DFT results

Crystal; Space group; Case; expt.; Theory; Remark; Result
SbBP2; P3m1; -; -; PET-MAD-S 1.6 (machine-learned potential); -; bulk modulus B_0 64 GPa
HfCo4Al8; I4/mmm; +1.5% biaxial strain in the (110) plane; -; MACE-MPA-0 (machine-learned potential); -; volume 14.0 A^3/atom
sulvanite-type Cu3TaS4; P-43m; -; band gap = 2.75 eV (powder, optical measurement); HSE06; -; calculated E_g 2.99 eV
Nb4SSe4Te3; -; free-standing 2D crystal; -; r2SCAN; doubtful; work function φ 5.03 eV
GeMo2SnTe6; R3; -0.5% biaxial strain in the (0001) plane; -; rev-vdW-DF2; -; magnetic moment per atom 0.41 μB per atom
Hf3SnS8; I-42m; -; -; PET-OMAD-S (machine-learned potential); -; formation enthalpy -1.16 eV/atom
SnTe; -; free-standing 2D crystal; -; HSE06@PBE; doubtful: the k-points may have missed a band edge, or a crossing of bands; electron affinity χ 3.15 eV
Cl6K2Sn; Fm-3m; -1.2% uniaxial strain along [110]; -; PW91; -; calculated E_g 2.42 eV
CHfNW; P4/mmm; -; -; PBEsol; -; formation enthalpy -0.81 eV/atom
B2 NiSi; Pm-3m; -; -; PBE; -; "mean density of states in a window of roughly ±0.2 eV centred on E_F 0.325 states/eV per atom; mean carrier speed at the Fermi energy 6.822 10⁵ m/s"
AlP; R-3m; on the lattice of GaP; -; PBE; without LO-TO splitting; highest optical phonon frequency at Γ 466 1/cm
Mg4CaO5; Immm; -; -; LDA; -; calculated E_g 4.44 eV
As2EuPd2; P4/mmm; -; -; PBE+U; -; volume 20.4 A^3/atom
NPr; Fm-3m; +1% biaxial strain in the (001) plane, other dimensions held; -; PBEsol; -; magnetic moment per atom 0.93 μB per atom
Al2AsSb; P3m1; -; -; LDA; -; calculated lowest direct bandgap 0.443 eV
BaPbTi2O6; P4/mmm; -; -; AM05; -; formation enthalpy -2.80 eV/atom
AsGa2I; P3m1; -; -; rVV10; -; "mass density 4.352 g/cm³; mean nearest-neighbour distance 2.692 Å; lattice constant a 4.103 Å; lattice parameter c 35.74 Å; mean bond length between the As site and its 3 nearest neighbours 2.463 Å"
Br3ClNa4; Pm-3m; on the lattice of Ag4Br3Cl; -; revPBE; -; harmonic mean of the directional hole effective masses 1.059 m₀
GaP; P63mc; on the lattice of GaAs; GaP (P63mc): band gap = 2.19 eV (nanostructure, film, 10 K, photoluminescence excitation); PBE; -; calculated lowest direct bandgap 0.962 eV
TiFe; Pm-3m; -; -; PBE; -; mean density of states in a window of roughly ±0.2 eV centred on E_F 0.273 states/eV per atom
CdCuZnTe3; Imm2; +0.5% uniaxial strain along [010]; -; PBE; -; volume 30.7 A^3/atom
I2Mg; -; free-standing 2D crystal; -; vdW-DF-cx; -; electron affinity χ 2.50 eV
N4NbZr3; Imma; -; -; PBE; -; formation enthalpy -1.56 eV/atom
SiGe; Imm2; -; -; MACE-MPA-0 (machine-learned potential); -; formation enthalpy 0.01 eV/atom